Simulation summary

formula, space group, experiment, theory, V/N [A^3/atom]
trigonal AgInS2, P3m1, AgInS2 (R-3m): volume 19.76 Å³/atom (diffraction), r2SCAN+rVV10, 21.3
MoSeI, F-43m, -, r2SCAN+rVV10, 24.3
trigonal Ba3CaSe4, P-3m1, -, DFT-r2SCAN, 34.3
cubic Li3PS4, P-43m, -, r2SCAN+rVV10, 26.0